1. GeSbTe3 [R-3]: MACE-MPA-0+D3(BJ) (machine-learned potential) volume 31.1 Å^3/atom
2. CoPd$_{2}$PtTe$_{6}$ [R-3, #148], external pressure of 2 GPa: MACE-MPA-0 (machine-learned potential) volume 23.0 Å^3/atom
3. Au8Bi2Sb [C2/m]: PET-MAD-S 1.6 (machine-learned potential) volume 21.3 Å^3/atom
4. Cs$_{3}$GaF$_{6}$ [I4/mmm, #139]: r2SCAN meta-GGA volume 21.0 Å^3/atom; vs experiment: Cs3GaF6 (Fm-3m): volume = 21.08 Å³/atom (diffraction)
5. C$_{18}$H$_{10}$Cl$_{2}$O$_{2}$S$_{2}$ [P-1, #2]: r2SCAN+D4 volume 11.1 Å^3/atom; vs experiment: volume = 11.20 Å³/atom (130 K, diffraction)
6. TaPbSe2 [P63/mmc]: SevenNet-l3i5 (machine-learned potential) volume 24.8 Å^3/atom; vs experiment: TaPbSe2 (P-6m2): volume = 23.96 Å³/atom (diffraction)
7. GaNBr [C2/m, #12]: rVV10 volume 30.2 Å^3/atom
8. Ta$_{3}$Ti$_{3}$WIr$_{5}$ [Cmm2, #35], external pressure of 5 GPa: PET-OMat-S (machine-learned potential) volume 15.5 Å^3/atom
9. PbMgSSe [R3m], R3m order with 25% unlike pairs: r2SCAN meta-GGA volume 23.4 Å^3/atom
10. V$_{7}$Mo [I4/mmm, #139]: r2SCAN meta-GGA volume 13.6 Å^3/atom
11. Ti$_{5}$Mo$_{4}$ [P-3m1, #164], -1.2% (10-10) biaxial strain: DFT (PBEsol) volume 15.5 Å^3/atom
12. Ag7Pb3 [C2/m]: SevenNet-l3i5 (machine-learned potential) volume 21.7 Å^3/atom
13. ordered Sr$_{1.5}$Ca$_{1.5}$Zn [P2/m, #10]: r2SCAN meta-GGA volume 37.6 Å^3/atom
14. NbMoWPt$_{2}$Si$_{6}$ [P1, #1], ordered P1 structure with 100% unlike-atom pairs: PET-MAD-S 1.6 (machine-learned potential) volume 14.5 Å^3/atom
15. RhSn$_{2}$ [Cmce, #64], +1% axial strain in the [100] direction: PET-MAD-S 1.6 (machine-learned potential) volume 20.5 Å^3/atom; vs experiment: unstrained RhSn2 (I4/mcm): volume = 19.25 Å³/atom (diffraction)
16. ordered InSe$_{0.5}$S$_{0.5}$ [P-6m2, #187], -1% (0001) biaxial strain: SevenNet-l3i5+D3(BJ) (machine-learned potential) volume 27.7 Å^3/atom
17. V6WNb [P4/mmm]: r2SCAN meta-GGA volume 14.2 Å^3/atom
18. Al$_{3}$S$_{4}$ [C2/m, #12]: r2SCAN meta-GGA volume 17.6 Å^3/atom
19. WGeO$_{4}$ [P4/mmm, #123], external pressure of 6 GPa: PET-MAD-S 1.6 (machine-learned potential) volume 9.5 Å^3/atom
20. rutile WO2 [P42/mnm], at 1.5 GPa: OFR2 volume 11.0 Å^3/atom; vs experiment: WO2 (P21/c) at ambient pressure: volume = 11.09 Å³/atom (diffraction)
21. PbMg$_{7}$S$_{6}$Se$_{2}$ [P3m1, #156]: HSE06 hybrid DFT volume 24.9 Å^3/atom
22. TiPtS$_{2}$Se$_{2}$ [P-3m1, #164]: rVV10 volume 21.2 Å^3/atom
23. Cu$_{3}$BrI$_{2}$ [Imm2, #44]: DFT (PBEsol) volume 24.8 Å^3/atom
24. ordered Ge$_{0.875}$Si$_{0.125}$ [P-4m2, #115]: rev-vdW-DF2 volume 23.6 Å^3/atom
25. NiGe [P213], +1% uniaxial strain along [111]: PET-MAD-S 1.6 (machine-learned potential) volume 12.9 Å^3/atom; vs experiment: unstrained NiGe (Pnma): volume = 13.40 Å³/atom (diffraction)
26. SnTe$_{2}$ [P-6m2, #187]: rev-vdW-DF2 volume 31.4 Å^3/atom
27. Rh$_{2}$Ir$_{4}$In$_{7}$Sn [Pm, #6]: HSE06 hybrid DFT volume 20.4 Å^3/atom
28. Mo$_{3}$Se$_{4}$Te$_{2}$ [P3m1, #156], external pressure of 2 GPa: rev-vdW-DF2 volume 21.8 Å^3/atom
29. La$_{3}$Rh$_{4}$Ge$_{4}$ [Immm, #71], -1.5% (001) biaxial strain: r2SCAN meta-GGA volume 20.2 Å^3/atom
30. AlBiO$_{3}$ [P-3m1, #164]: r2SCAN meta-GGA volume 12.4 Å^3/atom
31. C$_{4}$H$_{6}$ [C2/m, #12], -2.25% (001) biaxial strain: DFT-LDA volume 7.5 Å^3/atom
32. Na$_{2}$NbVS$_{4}$ [P-6m2, #187]: DFT-LDA volume 16.4 Å^3/atom